Simulation summary

ordered Sn0.5Ge0.5S0.25Te0.75 [Pm], neutral S on the Te site (S_{Te}) (next to 2 Ge and 1 Sn), 32-atom cell by SOGGA → calculated largest gap near EF 0.407 eV, calculated HOMO-LUMO energy gap ΔEHL 0.407 eV
ordered Cd0.75Hg0.25S0.75Se0.25 [Amm2] by r2SCAN meta-GGA → calculated largest gap near EF 0.793 eV, calculated HOMO-LUMO energy gap ΔEHL 0.793 eV
Cr₂GaO₈Rb [#12], Rb-site K, 1 of 4 replaced by HISS → calculated largest gap near EF 4.377 eV, calculated HOMO-LUMO energy gap ΔEHL 4.377 eV
ZnSr2Sb2 [Cmc2_1], Ga dopant on a Zn site (Ga_{Zn}), 1 in 6 by HSE06 hybrid DFT → calculated largest gap near EF 0.682 eV, calculated HOMO-LUMO energy gap ΔEHL 0.000 eV
AlIn5P5As [Pm] by DFT (PBEsol) → calculated largest gap near EF 0.643 eV, calculated HOMO-LUMO energy gap ΔEHL 0.643 eV
ordered In0.5Ga0.125Al0.375P [Cm], neutral P on the In site (P_{In}) (site 2 of 3), 32-atom cell by HSE06 hybrid DFT → calculated largest gap near EF 0.756 eV, calculated HOMO-LUMO energy gap ΔEHL 0.628 eV
demicheleite-(Cl) (BiSCl) [Pnma] by HSE06@PBE → calculated largest gap near EF 2.494 eV, calculated HOMO-LUMO energy gap ΔEHL 2.494 eV [expt.: band gap = 1.9 eV (powder)]
Rb2ZnAsH [P21/m], neutral Rb vacancy (17-fold site), 30-atom cell by r²SCAN+D4 → calculated largest gap near EF 1.891 eV, calculated HOMO-LUMO energy gap ΔEHL 0.000 eV
Rh2O3(II)-type alumina, vanadium dopant on an Al site, 1 in 16 by HISS → calculated largest gap near EF 4.923 eV, calculated HOMO-LUMO energy gap ΔEHL 4.923 eV, net magnetic moment of the simulation cell (spin only) 2 μB, maximum atom-resolved spin moment 1.629 μB [expt.: undoped Al2O3 (α (sapphire), R-3c): band gap = 8.8 eV]
ordered Mg0.125Zn0.875Se0.25Te0.75 [P1], neutral Se on the Te site (Se_{Te}) (site 5 of 6), 32-atom cell by HISS → calculated largest gap near EF 2.390 eV, calculated HOMO-LUMO energy gap ΔEHL 2.390 eV
CuFrCl3 [C2/c], Br dopant on a Cl site (Br_{Cl}) (5-fold site), 1 in 18 by r²SCAN+rVV10 → calculated largest gap near EF 3.308 eV, calculated HOMO-LUMO energy gap ΔEHL 0.889 eV
AlCuCoTa [F-43m] by HSE06 hybrid DFT → calculated largest gap near EF 0.459 eV, calculated HOMO-LUMO energy gap ΔEHL 0.459 eV